Computed values

- Rb2KNb3O9 (P3m1), at 12 GPa: DFT-PBEsol average volume per atom 12 Å3/atom
- C31H19N3 (Cc), at 4.5 GPa: DFT (LDA) calculated direct gap Eg,dir 1.939 eV
- copper zinc silicon sulfide (Pmn21): DFT-HSE06 calculated band gap Eg 2.7 eV [measured: band gap = 3.04 eV (orthorhombic, wurtzite-derived)]
- LuBiO3 (R3c): DFT-HSE06 calculated band gap Eg 4.4 eV
- LaMgGa4 (P6/mmm): LAK (remark: doubtful) N(E) within ~0.2 eV of EF 0.367 states/eV per atom
- zinc telluride (P6422), -1.2% biaxial strain in the (11-20) plane: GW (G₀W₀@r2SCAN) calculated direct gap Eg,dir 1.399 eV [measured: unstrained ZnTe (sphalerite, F-43m): band gap = 2.25 eV (at Γ)]
- Tl2SnCl6 (Fm-3m): MS2 conduction-band effective mass 0.49 m₀
- CaCrCoC2 (I-4m2), spins 120° spiral: rVV10 net magnetization 0.0 μB/atom
- Pb4Sn2S3Te3 (P3m1): evGW@r2SCAN calculated direct gap Eg,dir 0.541 eV
- CrRu2Ir6 (C2/m), +1.6% biaxial strain in the (001) plane, other dimensions held: DFT-HSE06 N(E) within ~0.2 eV of EF 0.690 states/eV per atom
- MnFe3Co2Pt4 (Pmm2), on the lattice of MnFe3Co2Ni4: DFT-HSE06 calculated band gap Eg 0.0 eV
- CoPt4Ge3 (I4/mmm): SOGGA E_form -0.2 eV atom⁻¹
- CaLiGe (P63/mmc): DFT-r2SCAN calculated band gap Eg 0.0 eV
- copper molybdate-III, -1% biaxial strain in the (001) plane: DFT-r2SCAN cell parameter a 4.685 Å, b-axis lattice constant 4.818 Å, unit-cell parameter c 5.914 Å, theoretical density 5.625 g/cm^3, avg. NN distance rNN 1.836 Å, shortest Cu nearest-neighbour distance 1.923 Å [measured: CuMoO4 (P-1): a = 4.737, b = 4.872, c = 5.864 Å (crystal structure determination, on the paper's own axes)]
- Pb4HgS5 (R-3m): DFT-PBEsol average volume per atom 25 Å3/atom
- FeCo3Pt (P21/m): DFT-PBEsol lowest optical phonon frequency at Γ (imaginary shown as negative) 108.3 cm⁻¹
- Ba2PtAl (R3m): HISS average volume per atom 39 Å3/atom
- TaNbRu2Co4 (Pmm2): MACE-MPA-0 (machine-learned potential) E_form -0.2 eV atom⁻¹
- IrPd5Si3 (I-4m2): r2SCAN+rVV10 N(E) within ~0.2 eV of EF 0.310 states/eV per atom
- PtCo3Ni (R3m), +1.5% uniaxial strain along [010], other dimensions held: EAM (force field) energy relative to the unstrained structure 2.218 meV per atom, axial stress under uniaxial loading (tensile positive) 3.920 GPa
- Y2ScGaN4 (Fmmm): DFT-r2SCAN directionally averaged hole effective mass (harmonic mean) 0.381 m₀, energy difference ΔE with respect to the Pmm2 ordered configuration 5.690 meV per atom
- Sr2ScNbO6 (Fm-3m): DFT-PBEsol average volume per atom 13 Å3/atom
- In5GaP4Sb2 (Cm), +0.8% biaxial strain in the (001) plane: DFT-PBEsol average volume per atom 27 Å3/atom
- W2Ru3Ni (Cm), +1.2% biaxial strain in the (100) plane: DFT-HSE06 N(E) within ~0.2 eV of EF 0.727 states/eV per atom, energy relative to the unstrained structure 4.718 meV per atom, mean in-plane stress (negative in compression) 4.732 GPa
- In2Al6AsPSb6 (Cm): PET-OMat-S (machine-learned potential) average volume per atom 30 Å3/atom
- Al5Ga3N8 (C222): mBJ median optical transition energy 9.835 eV
- sodium chloride, +2.25% biaxial strain in the (110) plane: DFT (LDA) lowest optical phonon frequency at Γ (imaginary shown as negative) 156.2 cm⁻¹, mean electronic dielectric constant ε∞ 2.647, orientationally averaged refractive index in the long-wavelength limit 1.627 [measured: unstrained NaCl (Fm-3m): electronic permittivity = 2.34; unstrained NaCl (rock salt, Fm-3m): refractive index = 1.54 (at 2000 nm)]
- ZrMoGe4 (F222): DFT (LDA) N(E) within ~0.2 eV of EF 0.358 states/eV per atom
- In3TiSn2N2 (P3m1): r2SCAN+SOC E_form -0.1 eV atom⁻¹
- VAu3 (Pm-3m), spins up-up-down-down: DFT-HSE06 calculated band gap Eg 0.0 eV
- AgTlMnTe2 (F222), at 2 GPa: TASK net magnetization 0.0 μB/atom
- NiAg2Sn4 (C2/m): DFT-PBEsol lowest optical phonon frequency at Γ (imaginary shown as negative) 53.45 cm⁻¹